DFT results

Y2Sc2AlIn3N8 [P2, #3] (uniaxially strained by +1.5% along [001]) was studied in PBE, where its V/N equals 12.7 Å^3/atom. SiGe3 [P-4m2, #115] ((001) biaxial strain, ε = +3.6%) was studied in GFN1-xTB (tight binding), where its V/N equals 24.5 Å^3/atom. Sc2O3 (scandium oxide) [R-3c, #167] was studied in rigid-ion Morse (force field), where its V/N equals 11.7 Å^3/atom. Measurements on Sc2O3 (Ia-3) find a volume of 11.92 Å³/atom (diffraction). Hf4ZrTa5Si6 [P3] (+3.6% biaxial strain in the (0001) plane) was studied in PBEsol, where its V/N equals 17.9 Å^3/atom. Sn3SeTe2 [P-3m1, #164] ((0001) biaxial strain, ε = +2.4%) was studied in PBE, where its V/N equals 31.8 Å^3/atom. Within PBE+D3(BJ), GeMgO2 [P21/m, #11] is found to have a V/N of 13.7 Å^3/atom. Hf2GeSiTe2 [P-4m2, #115] ((001) biaxial strain, ε = +3%) was studied in r2SCAN (remark: doubtful: it relaxed to a cell whose proportions differ from the given one's by over 8%), where its V/N equals 23.7 Å^3/atom. Within r2SCAN, NiSi [Fm-3m] is found to have a V/N of 13.0 Å^3/atom. Measurements on NiSi (Pnma) find a volume of 12.10 Å³/atom (diffraction). Within r2SCAN+rVV10, Pb2SnTi3O9 [P-3m1] is found to have a V/N of 12.0 Å^3/atom. Within PBE, W [Im-3m, #229] is found to have a V/N of 16.1 Å^3/atom. Measurements on W (Im-3m) find a volume of 15.85 Å³/atom (diffraction). Within PET-MAD-S 1.6+D3(BJ) (machine-learned potential), PtS2 (platinum sulfide) [P-3m1, #164] (uniaxially strained by +0.8% along [1-100]) (remark: doubtful: it relaxed to a cell whose proportions differ from the given one's by over 8%) is found to have a V/N of 18.6 Å^3/atom. As measured, unstrained PtS2 (P-3m1) has a volume of 18.26 Å³/atom (diffraction). HfTi3O8 (hafnium titanium oxide) [Cmmm, #65] was studied in SevenNet-l3i5 (machine-learned potential), where its V/N equals 11.2 Å^3/atom. Within PET-OMat-S (machine-learned potential), Hf2NbCN2 [I4mm, #107] is found to have a V/N of 11.7 Å^3/atom. Co3Sn2S2 [R-3m] (spins ferromagnetic) was studied in LDA+U (remark: doubtful), where its V/N equals 14.9 Å^3/atom. Experimentally, Co3Sn2S2 (R-3m) has a volume of 15.54 Å³/atom (diffraction). Within revPBE, Pb2SrInO6 (lead strontium indium oxide) [Fm-3m, #225] is found to have a V/N of 17.7 Å^3/atom. Within PET-OMAD-S (machine-learned potential), CdAl2Se2Te2 [C2, #5] (C2 site ordering, fraction of unlike pairs = 67%) is found to have a V/N of 28.5 Å^3/atom. Within PET-MAD-S 1.6 (machine-learned potential), MgGa2GeN4 [Pmm2, #25] ((001) biaxial strain, ε = +1%) is found to have a V/N of 11.7 Å^3/atom. Within PBEsol, β-tin Si is found to have a V/N of 15.0 Å^3/atom. When Si (Fd-3m) is measured, the volume is 20.02 Å³/atom (298 K, diffraction). Cd2SSe [Cm] (Cm order with 50% unlike pairs) was studied in PET-OMAD-S (machine-learned potential), where its V/N equals 26.4 Å^3/atom. Within AM05, PbCl2-type BaCl2 is found to have a V/N of 29.3 Å^3/atom. Measurements on it find a volume of 29.24 Å³/atom (diffraction). HfNbC2 [R-3m] was studied in PBE, where its V/N equals 11.9 Å^3/atom. Within EAM (force field), AlCu intermetallic [Pm-3m, #221] (at a pressure of 8 GPa) is found to have a V/N of 11.2 Å^3/atom. In experiments on AlCu (C2/m) at ambient pressure, the volume is 14.03 Å³/atom (diffraction). V3CN2 [C2/m, #12] was studied in r2SCAN, where its V/N equals 8.7 Å^3/atom. KI [P63/mmc] (at 1 GPa) was studied in PBE, where its V/N equals 43.0 Å^3/atom. When KI (Fm-3m) at ambient pressure is measured, the volume is 43.78 Å³/atom (diffraction).